DFT results

HSE06@PBE predicts that CsGeI3 (cesium germanium triiodide) (Pnma) has a theoretical band gap E_g of 2.88 eV. In experiments on CsGeI3 (phase not stated), the band gap is 1.63 eV (direct).

PBE gives La2AlGaO6 (R-3) (at 15 GPa) a theoretical band gap E_g of 4.23 eV.

PBEsol predicts that B2PN (P-4m2) (on the lattice of B2AsN) has a theoretical band gap E_g of 0.47 eV.

HSEsol predicts that Ga2AlN3 (P3m1) (P3m1 order with 33% unlike pairs) has a theoretical band gap E_g of 3.74 eV. Experiment gives Ga2AlN3 (alloy, P63mc) a band gap of 4.09 eV (film, photoluminescence peak).

BLYP predicts that SnTi3O8 (P-4) has a theoretical band gap E_g of 3.27 eV.

PBE0@PBE gives Ge3SiO8 (Cmmm) (+1.5% biaxial strain in the (100) plane) a theoretical band gap E_g of 4.06 eV.

PBE gives Mo4SSeTe6 (Pm) a theoretical band gap E_g of 0.43 eV.

TASK predicts that Ba2TiO4 (barium orthotitanate) (I4/mmm) (on the lattice of Sr2TiO4) has a theoretical band gap E_g of 2.53 eV.